formula, symmetry, case, theory, remark, result, measured
L12 HfRh₃, -, "biaxial ε∥ = -1.2%, (001) plane", LDA, -, density of states within about 0.2 eV of the Fermi level 0.917 states/eV per atom; mean Fermi velocity 4.236 10⁵ m/s, -
Ta₅TiC₆, Cmmm, uniaxial strain ε = +1.5% along [100], GGA-PBEsol, -, lattice constant a 4.488 Å; lattice constant c 4.413 Å; density 13.01 g/cm³; mean distance to the nearest neighbour 2.186 Å; mean transverse strain -0.231 %, -
SnTe, -, "atomically thin sheet, uniaxial ΔL/L0 = +0.75% along the in-plane direction orthogonal to a shortest lattice vector", GGA-PBEsol, -, "energy relative to the unstrained cell 0.296 meV/atom; uniaxial stress, positive in tension 0.257 N/m", -
Al7N2P3As2, Cm, at 6 GPa, GGA-PBEsol, -, computed smallest direct gap 0.765 eV, -
MgCdSTe, R3m, "biaxial ε∥ = +0.5%, (112̄0) plane", GLLB-SC, -, computed band gap 1.9 eV, -
Al₂SeS, -, atomically thin sheet, GGA-PBE, doubtful, hole mass (harmonic mean over directions) 2.725 m_e, -
FePd2, P-3m1, -, GGA-PBE, -, density 10.28 g/cm³; mean distance to the nearest neighbour 2.634 Å; lattice constant a 2.761 Å; lattice constant c 6.577 Å; mean distance from the Pd site to its 12 nearest neighbours 2.756 Å, -
GaN, P6₃/mmc, -, LDA, -, volume 15 Å³/atom, GaN (P63mc): volume = 11.52 Å³/atom (diffraction)